DFT results

the GaIn₃ScN₅(100) surface [Imm2] (5.2 Å film) was studied in HISS (remark: doubtful: the cells may differ in a second way, such as a distortion that only some of them made, so their differences needn't come from the stated change), where its electron affinity equals 4.1 eV. The (001) surface of GeSi5 [P2/c] (4.1 Å film, hydrogen-capped) was studied in HSE06, where its calculated smallest direct gap equals 3.900 eV. PtPd2Ni5Ge8 [Pm] was studied in vdW-DF3-opt2, where its density of electronic states g(E) within roughly 0.4 eV on either side of the Fermi level equals 0.324 states/eV per atom. Ge on the Ga site (site 2 of 2) in Ga₂In₃As₄Sb [R3m] (1 in 8) was studied in r²SCAN, where its energy of substitution equals 1.3 eV. Within HSE12, the (010) surface of Cs2BaI4 [C2/m] (10.1 Å film) is found to have a calculated smallest direct gap of 4.675 eV. Within TM, zincblende CdS [F-43m] is found to have an atomic volume of 25 Å^3/atom. Experiment gives it a volume of 24.81 Å³/atom (diffraction). Ga on the Ge site in Mg₃Ge₂ [P4₃2₁2] (1 in 16) was studied in r²SCAN, where its density of electronic states g(E) within roughly 0.4 eV on either side of the Fermi level equals 0.258 states/eV per atom. Within PBEsol, Sb on the Se site in Bi₃SeS₃ [P2₁/m] (1 in 4) (remark: doubtful) is found to have an energy of substitution of 0.6 eV.